crystal	symmetry	case	functional	mean atomic volume [A^3/atom]	experiment
Al$_2$Ga$_3$P$_4$Sb	No. 44	ε$_{biax}$ = +4.5% in the (001) plane	PET-OMAD-S (machine-learned potential)	22.6	-
IrCoNiSi6	Imm2	-	r2SCAN meta-GGA	13.5	-
MoPt2Cd	P4/mmm	-	HSE06 hybrid DFT	15.9	-
C$_{13}$H$_{11}$Br$_2$N$_2$Sb	No. 8	at p = 8 GPa	PET-MAD-S 1.6 (machine-learned potential)	9.3	C13H11Br2N2Sb (Cm) at ambient pressure: volume 12.23 Å³/atom (120 K, diffraction)
CuGdOSe	No. 129	-	GGA-PBEsol	16.1	-
AlCTa$_2$ MAX phase	-	at p = 15 GPa	HSE06 hybrid DFT	13.4	-
VWZn	No. 156	ε$_{biax}$ = -2% in the (11$\bar{2}$0) plane	GGA-PBEsol	13.8	-
BaN$_2$Zr	No. 129	-	GGA-PBEsol	17.8	-
As$_2$LaMg$_2$	No. 164	ε$_{biax}$ = +1.5% in the (0001) plane	GGA-PBEsol	24.0	-
C$_2$InSnTa$_4$	No. 187	-	GGA-PBEsol	15.3	-
TiNbMo14	Cmmm	-	GGA-PBEsol	15.5	-
Ge$_6$SSe$_4$Te	No. 8	at p = 1.5 GPa	GGA-PBEsol	21.5	-